Simulation summary

Calculations on YCrTeO6 (space group P-31c) with DFT-HSE06 yield a magnetic moment of 0.00 μB/atom.
With DFT-r2SCAN, we obtain for a neutral Mo vacancy in GdMoO4Cl (space group C2/m) a change in net magnetic moment per vacancy of 0.00 Bohr magnetons.
With DD-RSH-CAM with spin-orbit coupling, we obtain for W3HfCs2O12 (space group R-3m) a theoretical band-gap energy of 4.79 eV. In the lab, CsHf0.5W1.5O6 (alloy, Fd-3m) shows a band gap of 3.5 eV (diffuse reflectance).
With r2SCAN+rVV10, we obtain for the (110) face of magnesium germanium phosphide (MgGeP2) (space group I-42d) an electron affinity (semilocal DFT) of 3.87 eV and an ionization potential (semilocal DFT) of 5.52 eV.
With DFT-HSE06, we obtain for Ga2Ca2Se2S3 (space group P-3m1) a theoretical band-gap energy of 1.90 eV.
With DFT-r2SCAN, we obtain for Ca3Ni2Sn7 (space group Cmmm) a mean E_vac for a set of vacancies of 0.42 eV.
With DFT-PBEsol, we obtain for Ba3MgIr2O9 (space group P63/mmc) a cell volume per atom of 13.3 Å^3/atom.
Calculations on cubic antiperovskite Sr3SbN with DFT-HSE06 yield a theoretical smallest valence-to-conduction band separation at the same k-point of 0.97 eV and a theoretical band gap with SOC of 0.88 eV. As measured, it has a band gap of 1.15 eV (powder, diffuse reflectance) and an optical gap of 1.15 eV (at an unstated temperature, by diffuse reflectance, on a powder).
Calculations on niobium-germanium (Nb3Ge) (space group P4_2/n) with DFT-r2SCAN yield a shear elastic modulus of 69 GPa and a Young's modulus E of 184 GPa.
Calculations on the (110) surface of PrAu2In (space group Fm-3m) with DFT-PBEsol yield an E_vac − EF of 3.54 eV.
With DFT-r2SCAN, we obtain for CuPrSrSe3 (space group Pnma) an E_f of -1.78 eV atom⁻¹.
With DFT-r2SCAN, we obtain for Mo4VGe3(100) surface (space group I4/mcm) (remark: on (100), with the saddle 0.48 eV below the gas) a dissociative adsorption barrier of gas-phase NH3 (r2SCAN) of 0.00 eV.
With r2SCAN+U, we obtain for Mn3SiO4F2 (space group Pnma) a theoretical band-gap energy of 3.03 eV.
Calculations on Mn7YO12 (space group Im-3) with DFT-r2SCAN yield a shear elastic modulus of 80 GPa and a Young's modulus E of 212 GPa.
With r2SCAN+rVV10, we obtain for CoFe3 (space group P4/mmm) an E_f of -0.13 eV atom⁻¹.
With DFT-r2SCAN, we obtain for Ni2PbF9 (space group P321) a shear elastic modulus of 30 GPa and a Young's modulus E of 69 GPa.
With DFT-r2SCAN, we obtain for the (01-15) surface of FeRh4Si2 (space group R-3m) a surface energy of 2.00 J/m².
Calculations on CrZrGe2 (space group Pbam) with DFT-r2SCAN yield a magnetic moment of 0.00 μB/atom.
Calculations on Ti3Mg2O8 (space group P6_3mc) with DD-r2SCANH yield a theoretical band-gap energy of 5.20 eV.
Calculations on AlZr4N2(001) surface (space group Cmcm) with DFT-PBEsol yield a surface energy of 2.02 J/m².
With DFT-r2SCAN, we obtain for Sn3Li4Se8 (space group R-3m) a magnetic moment of 0.00 μB/atom.
Calculations on Pt5Mg2Ge (space group Cmmm) with DFT-r2SCAN yield a cell volume per atom of 15.1 Å^3/atom.
With DFT-r2SCAN, we obtain for GaNi2S3 (space group Pnma) an incompressibility of 72 GPa.
Calculations on MnSrSi2 (space group Cmcm) with DFT-r2SCAN yield a mean E_vac for a set of vacancies of 0.88 eV.